With DFT (PBEsol), we obtain for rutile O2Ti (P4_2/mnm, tetragonal) a V/N of 10 Å^3/atom. Experiment gives it a volume of 10.40 Å³/atom (diffraction). With PET-OMat-S (machine-learned potential), we obtain for AlAsBN (R3m, rhombohedral) (-1.5% (10-10) biaxial strain) a V/N of 12 Å^3/atom. With DFT-LDA, we obtain for Zn5S2SeTe2 (I-4m2) a V/N of 22 Å^3/atom. Calculations on Se (P3_121, trigonal) with DFT (PBE) (remark: doubtful: it relaxed to a cell whose proportions differ from the given one's by over 8%) yield a V/N of 30 Å^3/atom. As measured, Se (P3121) has a volume of 27.10 Å³/atom (diffraction). Calculations on Co3Fe4Rh (P4/mmm, tetragonal) (-2.4% (001) biaxial strain) with DFT (PBEsol) yield a V/N of 11 Å^3/atom. Calculations on O3Sc2 (R3m, rhombohedral) (-2.4% uniaxial deformation along [11-20]) with DFT (PBE) yield a V/N of 12 Å^3/atom. Experiment gives unstrained O3Sc2 (Ia-3) a volume of 11.80 Å³/atom (diffraction). Calculations on AlCNb2 MAX phase with r2SCAN meta-GGA yield a V/N of 15 Å^3/atom. With DFT (PBEsol), we obtain for NbO8Ti2V (Pmmm, orthorhombic) (+2% (100) biaxial strain) a V/N of 11 Å^3/atom. With r²SCAN+rVV10, we obtain for osbornite (NTi) a V/N of 9 Å^3/atom. In experiments on it, the volume is 9.49 Å³/atom (diffraction). With PET-OMat-S (machine-learned potential), we obtain for rhombohedral BiFeO3 (R3c) (at 2.5 GPa) a V/N of 13 Å^3/atom. In experiments on BiFeO3 (R3c) at ambient pressure, the volume is 12.40 Å³/atom (10 K, diffraction). Calculations on AgGaSSe (R3m, rhombohedral) with optB88-vdW yield a V/N of 24 Å^3/atom. Calculations on GeHfO8Zr2 (P-4m2, tetragonal) with DFT (PBEsol) yield a V/N of 11 Å^3/atom. With DFT (PBEsol), we obtain for InN5Sc4 (R-3m, rhombohedral) (-3% (0001) biaxial strain) a V/N of 11 Å^3/atom. With DFT-LDA, we obtain for C54-Si2Ti a V/N of 14 Å^3/atom. When Si2Ti (Fddd) is measured, the volume is 14.14 Å³/atom (diffraction). With MACE-MPA-0 (machine-learned potential), we obtain for Ge3N8Si3 (P-6, hexagonal) (P = 20 GPa) a V/N of 11 Å^3/atom. Calculations on CNb3P2 (P-3m1, trigonal) with DFT (PBEsol) yield a V/N of 14 Å^3/atom. Calculations on Ba2O6TiZr (P4/mmm, tetragonal) (-1% uniaxial deformation along [100]) with DFT (PBEsol) yield a V/N of 13 Å^3/atom. Calculations on Li7O6Ta (R3, rhombohedral) with MACE-MPA-0 (machine-learned potential) yield a V/N of 10 Å^3/atom. With PET-OMat-S (machine-learned potential), we obtain for hcp Cu (-1.2% (11-20) biaxial strain) a V/N of 12 Å^3/atom. In experiments on unstrained Cu (Fm-3m), the volume is 11.81 Å³/atom (diffraction). With DFT (PBEsol), we obtain for Co2Ni2RuSi10 (I4mm, tetragonal) (-2.25% (001) biaxial strain) a V/N of 13 Å^3/atom. Calculations on SSeZn2 (P-4m2, tetragonal) with Stillinger-Weber (force field) yield a V/N of 21 Å^3/atom. With SCAN, we obtain for PtCu (P-6m2) a V/N of 13 Å^3/atom. With MACE-MPA-0 (machine-learned potential), we obtain for O8Sc2TaV (I-4, tetragonal) (-2% (001) biaxial strain) a V/N of 11 Å^3/atom. Calculations on AlGa2InO6 (R3, rhombohedral) with DFT (PBEsol) yield a V/N of 10 Å^3/atom. With vdW-DF, we obtain for wurtzite CuH a V/N of 9 Å^3/atom. In experiments on it, the volume is 8.36 Å³/atom (diffraction). With MACE-MPA-0 (machine-learned potential), we obtain for AlGaGd2O6 (C2/m, monoclinic) a V/N of 12 Å^3/atom. With GFN1-xTB (tight binding), we obtain for zinc-blende GaN (+3% uniaxial deformation along [111]) a V/N of 13 Å^3/atom. Measurements on unstrained GaN (P63mc) find a volume of 11.52 Å³/atom (diffraction). Calculations on LiNbO3-type O3TiZn (+1.5% uniaxial deformation along [1-100]) with PET-OMAD-S (machine-learned potential) yield a V/N of 10 Å^3/atom. Calculations on GeO3Sn (C2/m, monoclinic) (+1.5% (001) biaxial strain) with vdW-DF-cx yield a V/N of 14 Å^3/atom. With PET-OMAD-S (machine-learned potential), we obtain for phi-AgIn2 (+0.8% (001) biaxial strain) a V/N of 22 Å^3/atom. In the lab, unstrained AgIn2 (I4/mcm) shows a volume of 22.17 Å³/atom (diffraction). Calculations on Co6NbTi (P4/mmm, tetragonal) (+2% uniaxial deformation along [001]) with DFT (PBEsol) yield a V/N of 11 Å^3/atom. Calculations on HfO6SnSr2 (Fm-3m, cubic) (P = 4 GPa) with MACE-MPA-0 (machine-learned potential) yield a V/N of 14 Å^3/atom.